* NiPd3Te6 [R3m]: DFT-PBEsol density of states within about 0.2 eV of the Fermi level 0.432 states/eV per atom
* keatite (silica), ε_[001] = +0.75%, uniaxial: DFT-HSE06 calculated smallest direct gap 7.490 eV [expt.: unstrained SiO2 (P42/mnm): optical gap = 8.75 eV (single crystal, 290 K, optical absorption threshold)]
* Pt16ZrBi [C2/m]: HSEsol calculated band gap 0.00 eV
* trigonal intermetallic Ta4Hf5 [P-3m1, No. 164]: DFT (LDA) density of states within about 0.2 eV of the Fermi level 1.329 states/eV per atom
* hexagonal antimony trioxide [P6_3mc, No. 186]: SOGGA11-X calculated smallest direct gap 3.324 eV [expt.: Sb2O3 (Pccn): optical gap = 3.32 eV (taking the transition as direct, at an unstated temperature, by diffuse reflectance, on a powder)]
* URuSn5 [P4/mmm]: DFT-r2SCAN net moment 0.37 μB per atom
* monoclinic rubidium iron selenide RbFeSe2 [C2/c, No. 15]: SevenNet-0 (machine-learned potential) energy of formation -0.70 eV per atom
* cubic perovskite barium titanate: DFT-HSE06 energy of formation -3.27 eV per atom [expt.: BaTiO3 (P4mm): formation enthalpy = -1660 kJ/mol (298 K, Barin's thermochemical tables)]